Simulation summary

CsGdZnTe3 (Cmcm) | AM05 (remark: in its own antiferromagnetic order) | net magnetic moment: 0.00 μB per atom
β-AgI (P63mc) | r2SCAN meta-GGA | bulk modulus: 29 GPa [lab value: bulk modulus = 24 GPa (295 K)]
bixbyite Gd2O3 | r2SCAN+D4 | spin moment of Gd: 6.86 μB
CaC2-type BaC2 | HSE06+D3 | calculated band gap: 2.75 eV
orthorhombic Cd2SiO4 (#70) | r2SCAN meta-GGA | bulk modulus: 130 GPa [lab value: bulk modulus = 119.2 GPa (single crystal, 298 K, single-crystal X-ray diffraction in a diamond-anvil cell to 9.51 GPa)]
perovskite KMgF3 (#221) | revPBE (remark: of the electrons alone, at long wavelengths) | refractive index: 1.42 | birefringence: 0.000 [lab value: refractive index = 1.404 (at 632.8 nm)]
rhombohedral CrF3 (#167) | B3LYP | volume: 12.9 Å³ per atom
orthorhombic BiMn2O5 (#55) | B3LYP, Reuss's bound, as under hydrostatic pressure | bulk modulus: 119 GPa [lab value: bulk modulus = 138 GPa (synchrotron powder XRD in diamond anvil cell)]